Crystal  Symmetry  System  Method  Remark  Atomic volume [Å³ per atom]  measured
AlB2-type NbB2  P6/mmm  at 5 GPa  PBE  -  9.1  -
Ba3Ga3Si2TaO14  No. 150  -  SevenNet-0 (machine-learned potential)  -  14.8  volume = 14.17 Å³/atom (298 K, diffraction)
CdAg2Li  No. 225  -  RPBE  -  18.9  -
ordered AlAs0.5Sb0.5  No. 115  (001) plane strained biaxially by +2%  PBEsol  -  26.4  -
ordered RbBr0.5Cl0.5  No. 123  -  PET-MAD-S 1.6 (machine-learned potential)  -  33.0  -
Cu2Li  No. 139  -  PET-OMat-S (machine-learned potential)  -  12.1  -
Lu2MgO4  No. 139  -  PBE  -  11.9  -
InGa2P3  Imm2  -  PBEsol  -  21.7  -
AlGa3In2N6  No. 156  -  PBE  -  13.0  -
θ-CuAl2  -  P = 9 GPa  PBEsol  -  13.5  CuAl2 (I4/mcm) at ambient pressure: volume = 14.96 Å³/atom (diffraction)
fluorite-type PtAl2  Fm-3m  -  PW91  -  17.6  volume = 17.20 Å³/atom (diffraction)
zinc-blende CdSe  No. 216  -  SevenNet-l3i5 (machine-learned potential)  -  29.9  CdSe (P63mc): volume = 28.05 Å³/atom (diffraction)
SnAl2Ga2O8  No. 12  +3% axial strain in the [001] direction  PET-OMAD-S (machine-learned potential)  -  11.1  -
ordered GaTe0.5Se0.5  No. 164  -  PBE+D3(BJ)  -  27.2  -
In6As5N  No. 157  (0001) plane strained biaxially by -2.4%  GFN1-xTB (tight binding)  -  24.8  -
Rh2CeAs2  No. 129  -  MACE-MPA-0 (machine-learned potential)  -  18.3  -
3R-MoSe2  No. 160  -  GFN1-xTB (tight binding)  doubtful: it relaxed to a cell whose proportions differ from the given one's by over 8%  20.2  -
PtAu  Imma  -  RPBE  -  17.2  -
ordered TaSi0.75Ge0.25  No. 47  -  r2SCAN  -  15.8  -
SnCdCu2O4  No. 12  (100) plane strained biaxially by -1.2%  SevenNet-0+D3(BJ) (machine-learned potential)  -  13.9  -
ZnSnN2  Pmn21  -  PBEsol  -  13.4  -
Zr2SrBaO6  No. 25  -  PBEsol  -  14.4  -
rock-salt GaN  Fm-3m  at 10 GPa  LDA  -  8.8  GaN (P63mc) at ambient pressure: volume = 11.52 Å³/atom (diffraction)
Ga2CuAgSe4  No. 82  -  MACE-MPA-0 (machine-learned potential)  -  24.2  -